Calculated properties

With PBEsol, we obtain for a thin film exposing the (001) face of Ti-Zn compound Ti2Zn (approximately 11 Å thick, with Hf on the outermost Ti sites) a mean nearest-neighbour distance of 2.772 Å, a vertical height h between the lowest and highest atoms of 9.112 Å and a substituent–host nearest-neighbor distance in the film of 2.812 Å. Calculations on InGaAl4N6 (Cm) with LDA (remark: doubtful: it includes the strain energy of another functional's geometry) yield an alloy formation enthalpy from the Cmc21 parent compounds GaAl2N3 and InAl2N3 of 12.13 meV atom⁻¹. With PBEsol, we obtain for the N_C defect (site 1 of 4) in GeSi4C4Sn (P3m1, #156) (on 1 of 12 sublattice sites) a density of states within about 0.4 eV of the Fermi energy of 0.183 states/eV per atom. With LDA, we obtain for the (11-20) face of zinc silicon nitride (ZnSiN2) (R3m, #160) (7.7 Å thick) (remark: doubtful: it includes the strain energy of another functional's geometry) an E_surf of 1.7 J m-2. With PBE+D3(BJ), we obtain for the neutral Nb_Mo defect (site 1 of 2) in NbWMo2S8 (niobium tungsten molybdenum sulfide) (P1, #1) (relative to the pure elements, supercell of 24 atoms) an E_form of -0.3 eV. With LDA, we obtain for Ga substituting for Ir in Sr3CdIrO6 (R-3c) (1 in 4) a unit-cell edge length a of 9.443 Å, a unit-cell parameter c of 11.48 Å, an average distance from the dopant site to its 6 nearest neighbors of 2.014 Å and a per-atom volume change ΔV/V_0 of -0.118 %. With PET-MAD-S 1.6 (machine-learned potential), we obtain for Ta3NbGe2Se2 (C2) a bulk modulus K of 168 GPa. With LDA, we obtain for the Bi_Se defect in Pb3S2Se (P-3m1, #164) (on 1 of 4 sublattice sites) a theoretical HOMO-LUMO energy gap ΔE_HL of 0.000 eV. Calculations on the (010) face of Ti5VC6 (titanium vanadium carbide) (C2/m, #12) (13.6 Å thick) with PBE yield an electron work function of 3.3 eV. With LAK, we obtain for a rutile germanium(IV) oxide(100) slab (P42/mnm, #136) (11.1 Å thick) (remark: doubtful: it includes the strain energy of another functional's geometry) an E_surf of 1.2 J m-2. With PBE, we obtain for the (110) face of elemental silicon (Si) (Ia-3, #206) (H-capped slab of thickness 14.1 Å) an ionization potential of 4.3 eV. With PET-OMat-S (machine-learned potential), we obtain for Hf2ZrTi3C2N4 (Amm2) a G_Hill of 160.6 GPa, a Young's modulus E in the Hill approximation of 395.5 GPa, a frequency of the highest optical mode at Γ in the computed cell of 677.7 cm⁻¹ and an alloy formation enthalpy from the I4mm parent compounds HfZr2CN2 and HfTi2CN2 of 34.87 meV atom⁻¹. Experimentally, SrTiO3 (I4/mcm) has a volume of 11.84 Å³/atom (diffraction). Calculations on antiferrodistortive strontium titanium trioxide with LDA yield a volume per atom of 11 Å³ per atom. Calculations on a freestanding sheet of gallium monotelluride (GaTe) (R3m, #160) (2 layers thick) with r²SCAN+D3(BJ) yield an energy of cleavage of 0.3 J m-2. With PBE, we obtain for a rock-salt stannous telluride(001) slab (6.3 Å thick) an ionization potential of 3.8 eV. Calculations on a thin film exposing the (10-10) face of niobium(III) nitride (NbN) (approximately 8 Å thick, with Zr on the outermost Nb sites) with PBE yield a mean nearest-neighbour distance of 2.180 Å, a vertical height h between the lowest and highest atoms of 6.662 Å and a substituent–host nearest-neighbor distance in the film of 2.178 Å. Calculations on the neutral V_Bi defect in Ba-Mg-Bi compound BaMg2Bi2 (P-3m1, #164) ((0001) biaxial strain ε = +1.5%, 30-atom cell, relative to the pure elements) with SevenNet-l3i5 (machine-learned potential) yield an E_form of 1.7 eV. With r²SCAN+D3(BJ), we obtain for the (11-20) face of KYS2 (potassium yttrium sulfide) (R-3m, #166) (10.1 Å thick) an E_surf of 0.9 J m-2. In experiments on ScAg (Pm-3m), a = 3.412 Å (CsCl type, 298 K). With PBE, we obtain for B2 ScAg (Pm-3m, #221) a unit-cell edge length a of 3.440 Å, a mass per unit volume of 6.232 g/cc, a mean nearest-neighbour distance of 2.979 Å and a shortest interatomic contact of 2.979 Å. With r2SCAN, we obtain for the neutral V_Bi defect in sodium hexafluorobismuthate (NaBiF6) (Fm-3m, #225) (32-site supercell) a maximum atom-resolved spin moment of 0.772 μ_B. Calculations on the Ni_Co defect in C15 TiCo2 (Fd-3m, #227) (on 1 of 16 sublattice sites) with PBEsol yield a density of states within about 0.4 eV of the Fermi energy of 1.385 states/eV per atom. With LDA, we obtain for the neutral O_i defect in YScN2 (yttrium scandium nitride) (Pmmn, #59) (32-site supercell) a theoretical HOMO-LUMO energy gap ΔE_HL of 0.032 eV. With PBE, we obtain for the (100) surface of Cu3SbSe4 (I-42m) (14.3 Å film) a density of states within about 0.2 eV of the Fermi energy of 0.586 states/eV per atom. Calculations on the (0001) face of Au-Ag compound AuAg3 (P63/mmc, #194) (9.6 Å thick) with PW91 (remark: doubtful) yield a density of states within about 0.2 eV of the Fermi energy of 0.205 states/eV per atom. With r2SCAN, we obtain for a KMgNiO6I(11-20) slab (P312, #149) (5.2 Å thick) a net spin moment of 0.2 Bohr magnetons per atom. Calculations on the neutral V_Ag defect in silver sesquioxide (Ag2O3) (Fdd2, #43) (silver-rich, 30 atoms/cell) with PBE yield an E_form of 3.7 eV. Calculations on Cd6S4TeSe (Cm, #8) with PET-MAD-S 1.6 (machine-learned potential) (remark: doubtful: the cell and its end members may not have kept one structure) yield an alloy formation enthalpy from the C2/m parent compounds Cd3S2Te and Cd3S2Se of 5.036 meV atom⁻¹. With PBEsol, we obtain for the (010) face of ditantalum pentoxide (Ta2O5) (Cmmm, #65) (13.0 Å thick) an E_surf of 0.7 J m-2. Calculations on the Fe_Mo defect (site 1 of 3) in ordered MoS1.5Se0.5 (P-6m2, #187) (on 1 of 12 sublattice sites) with PBEsol yield a total spin moment m_s of the cell of 0.000 μ_B and a maximum atom-resolved spin moment of 0.000 μ_B. With LAK, we obtain for InGaAl2O6 (indium gallium aluminum oxide) (Cm, #8) (remark: doubtful: it includes the strain energy of another functional's geometry) a ΔH_f of -2.7 eV per atom. Calculations on the (0001) face of Re-Ru compound ReRu3 (P63/mmc, #194) (8.7 Å thick) with PBEsol yield a density of states within about 0.2 eV of the Fermi energy of 1.224 states/eV per atom. With CHGNet 0.3.0 (machine-learned potential), we obtain for the (100) face of niobium(IV) oxide (NbO2) (C2/m, #12) (18.5 Å thick) an E_surf of 0.9 J m-2.